DFT results

Formula & Space group & Case & Theory & Remark & Result & measured \\
\hline
Rh7Si (rhodium silicide) & Fm-3m, no. 225 & - & PET-OMat-S (machine-learned potential) & - & bulk modulus 244 GPa & - \\
intermetallic LaCoGa5 & P4/mmm, no. 123 & - & PBEsol & - & energy of formation -0.46 eV/atom & - \\
BaNbAs2 & P63/mmc & - & r2SCAN & - & density 6.447 g/cm³; mean distance to the nearest neighbour 2.808 Å; lattice constant a 3.899 Å; lattice constant c 14.87 Å; mean distance from the Nb site to its 6 nearest neighbours 2.680 Å & - \\
CsCl-type CoSi & Pm-3m & -4.5% biaxial strain in the (001) plane & r2SCAN & - & net moment 0.30 μB/atom & - \\
Cu2SnS3 & P-3m1 & - & PET-MAD-S 1.6 (machine-learned potential) & - & volume 16.9 Å³/atom & Cu2SnS3 (Cc): volume = 20.11 Å³/atom (diffraction) \\
intermetallic Ti3Rh2Cu2Al & Pmm2, no. 25 & biaxially strained by +2.4% in the (001) plane & HSE06 & - & density of states within about 0.2 eV of the Fermi level 0.487 states/eV per atom & - \\
alpha-tungsten trioxide & P4/nmm, no. 129 & under +4.5% shear between [100] and [001] & r2SCAN & doubtful & hole mass (harmonic mean over directions) 1.615 m_e & - \\
Pb2Hf7O16 & R-3 & +3.6% shear strain between [1-100] and [0001] & HSE06 & - & computed smallest direct gap 4.873 eV; energy relative to the unstrained cell 5.079 meV/atom; shear stress 3.616 GPa & - \\
InGeTe3 & P-31m, no. 162 & biaxially strained by +1% in the (0001) plane & r2SCAN+rVV10 & - & volume 32.4 Å³/atom & - \\
intermetallic CoNi & C2/m, no. 12 & - & HSE06 & doubtful: it includes the strain energy of another functional's geometry & energy relative to the P4/nmm structure -27.33 meV/atom & - \\
KCl2 (potassium chloride) & Fm-3m, no. 225 & - & vdW-DF-cx & - & computed band gap 0.00 eV & - \\
Ag7In & Fm-3m & - & SCAN+rVV10 & - & computed band gap 0.00 eV & - \\
La3POS2 & C2/m, no. 12 & - & PBEsol & - & volume 26.2 Å³/atom & - \\
BaSr2Ti3O9 & P-3m1 & +0.8% uniaxial strain along [11-20] & mBJ & - & hole mass (harmonic mean over directions) 1.352 m_e & - \\
COTe & R3m, no. 160 & under 2 GPa pressure & HLE17 & - & computed smallest direct gap 2.940 eV & - \\
Mg2ZrTaN4 (magnesium zirconium tantalum nitride) & Imma, no. 74 & Imma configuration, 62% heteroatomic pairs & PBEsol & - & bulk modulus 231 GPa & - \\
Hf2Zr3N4 (hafnium zirconium nitride) & P-3m1, no. 164 & under biaxial strain of +3% in the (0001) plane, other dimensions fixed & r2SCAN-L & doubtful: the average over energy may be far from the value at the Fermi level itself, and can even change the other way & density of states within about 0.2 eV of the Fermi level 0.464 states/eV per atom & - \\
Li6TaBiO8 (lithium tantalum bismuth oxide) & Fmm2, no. 42 & uniaxial strain ε = -2% along [010] & HSE06 & - & longest distance from Bi to its first shell of neighbours 2.187 Å; mean transverse strain 0.489 % & - \\
ZnLi2GeS4 & I-42m, no. 121 & - & SevenNet-l3i5 (machine-learned potential) & without LO-TO splitting & top optical phonon 388 cm-1 & - \\
NaLa2TaO6 (sodium lanthanum tantalum oxide) & P21/c, no. 14 & under +4.5% shear between [010] and [001] & HSE06 & - & mean distance to the nearest neighbour 2.095 Å; shortest distance from O to its first shell of neighbours 1.971 Å; longest distance from O to its first shell of neighbours 2.001 Å & - \\
strontium hexaboride (SrB6) & Pm-3m, no. 221 & uniaxial strain ε = -1.5% along [110] & r2SCAN & - & energy relative to the unstrained cell 1.809 meV/atom; uniaxial stress, positive in tension -3.608 GPa & - \\
TiAg2Al & Fm-3m & - & TM & - & density of states within about 0.2 eV of the Fermi level 0.536 states/eV per atom; mean Fermi velocity 4.135 10⁵ m/s & - \\
Rb2Ag2ZrSe4 & C222 & - & r2SCAN & - & computed band gap 2.09 eV & - \\
Sb2Se2Te & R-3m, no. 166 & uniaxial strain ε = -1% along [0001] & rVV10 & doubtful: the gap is so narrow that the bands may be crossed or inverted & computed smallest direct gap 0.101 eV & - \\